At the PET-OMat-S (machine-learned potential) level, TiMo (space group C2/m) shows a formation energy from the elements of 0.08 eV/atom.
At the vdW-DF level, trigonal Co1 Ir1 Ni1 Si6 (space group P3m1, #156) (remark: doubtful: it includes the strain energy of another functional's geometry) shows a formation energy from the elements of -0.21 eV/atom.
At the PBE level, hexagonal Ru3 W1 (space group P63/mmc, #194) (remark: doubtful: it includes the strain energy of another functional's geometry) shows a formation energy from the elements of -0.05 eV/atom.
At the MACE-MPA-0 (machine-learned potential) level, Au2Cu3NiSn2 (space group Pm) shows a formation energy from the elements of -0.04 eV/atom.
According to PBE, Ta2CoB2 (space group P4/mbm) has a formation energy from the elements of -0.65 eV/atom.
According to PBEsol, monoclinic Cu2 Ni1 Sn1 (space group Pm, #6) has a formation energy from the elements of -0.09 eV/atom. In experiments on Cu2 Ni1 Sn1 (alloy, Fm-3m), the formation enthalpy is -56.39 kJ/mol, or -0.1461 eV/atom (298 K, tin solution drop calorimetry).
According to LDA, monoclinic Ga1 O3 Y1 (space group C2/m, #12) (remark: doubtful: it includes the strain energy of another functional's geometry) has a formation energy from the elements of -2.91 eV/atom.
At the PET-OMat-S (machine-learned potential) level, tetragonal As1 Co1 W1 (space group P4/nmm, #129) shows a formation energy from the elements of 0.11 eV/atom.
At the AM05 level, Nb2W3C2N3 (space group Pm) shows a formation energy from the elements of -0.78 eV/atom.
According to r2SCAN, tetragonal Co3 Mn1 (space group P4/mmm, #123) (remark: doubtful: it includes the strain energy of another functional's geometry) has a formation energy from the elements of 0.21 eV/atom.
According to PBEsol, cubic Cd1 O4 Sc2 (space group Fd-3m, #227) (remark: doubtful: it includes the strain energy of another functional's geometry) has a formation energy from the elements of -2.91 eV/atom.
According to PBE, hexagonal Ge1 Pd1 Ti1 (space group P-62m, #189) has a formation energy from the elements of -0.68 eV/atom.
According to MACE-MPA-0 (machine-learned potential), monoclinic Al1 Cu1 P2 Sb2 (space group C2, #5) has a formation energy from the elements of 0.03 eV/atom.
According to PET-OMat-S (machine-learned potential), orthorhombic N3 Nb1 Zr2 (space group Cmcm, #63) has a formation energy from the elements of -1.53 eV/atom.
According to LDA, trigonal Au1 Pd1 Sn2 (space group P-31m, #162) (remark: doubtful: it includes the strain energy of another functional's geometry) has a formation energy from the elements of -0.39 eV/atom.
At the MACE-MPA-0 (machine-learned potential) level, IrCoGe (space group P63/mmc) shows a formation energy from the elements of -0.10 eV/atom.
According to SevenNet-0 (machine-learned potential), WC-type hafnium mononitride has a formation energy from the elements of -1.49 eV/atom. In experiments on HfN (Fm-3m), the formation enthalpy is -368.84 kJ/mol (298 K).
According to PET-OMat-S (machine-learned potential), CrNbC (space group P2/m) has a formation energy from the elements of -0.26 eV/atom.
According to PBEsol, hexagonal Ge1 Mg1 S6 Y2 (space group P-6m2, #187) has a formation energy from the elements of -1.27 eV/atom.
At the PBE level, monoclinic Al3 As1 P2 (space group Cc, #9) (remark: doubtful: it includes the strain energy of another functional's geometry) shows a formation energy from the elements of -0.58 eV/atom.
According to PBEsol, trigonal ordered WSe0.25Te1.75 (space group P3m1, #156) (remark: doubtful: it includes the strain energy of another functional's geometry) has a formation energy from the elements of -0.15 eV/atom.
At the PBE level, monoclinic As4 Mg4 Rb1 Sc1 (space group P2/m, #10) (remark: doubtful: it includes the strain energy of another functional's geometry) shows a formation energy from the elements of -0.67 eV/atom.
At the r2SCAN level, tetragonal C1 N2 Sr6 Te1 (space group P4/mmm, #123) shows a formation energy from the elements of -0.52 eV/atom.
At the PBE level, CuGaF4 (space group R-3m) shows a formation energy from the elements of -1.80 eV/atom.
According to LDA, hexagonal titanium diboride has a formation energy from the elements of -1.14 eV/atom. In the lab, TiB2 (P6/mmm) shows a formation enthalpy of -324.1 kJ/mol (hexagonal).
At the vdW-DF-cx level, rhombohedral Al1 Ga1 N1 Sb1 (space group R3m, #160) (remark: doubtful: it includes the strain energy of another functional's geometry) shows a formation energy from the elements of -0.22 eV/atom.
At the PBE+D3(BJ) level, rhombohedral Hg1 Pb1 S2 (space group R3m, #160) shows a formation energy from the elements of -0.31 eV/atom.
According to LDA, monoclinic Ag2 Co1 O4 Sn1 (space group C2/m, #12) (ferromagnetically ordered) (remark: doubtful: it includes the strain energy of another functional's geometry) has a formation energy from the elements of -1.02 eV/atom.
At the PET-MAD-S 1.6 (machine-learned potential) level, hexagonal ordered Hf0.5Zr0.5N (space group P-6m2, #187) shows a formation energy from the elements of -1.95 eV/atom.
According to PBEsol, BaSrHfTaO6 (space group F-43m) (remark: doubtful: it includes the strain energy of another functional's geometry) has a formation energy from the elements of -3.15 eV/atom.
At the LDA level, trigonal Au1 Bi1 S2 (space group P3m1, #156) (remark: doubtful: it includes the strain energy of another functional's geometry) shows a formation energy from the elements of 0.02 eV/atom.
According to SevenNet-0 (machine-learned potential), rhombohedral Al2 Nb1 O6 Sr1 (space group R32, #155) has a formation energy from the elements of -2.69 eV/atom.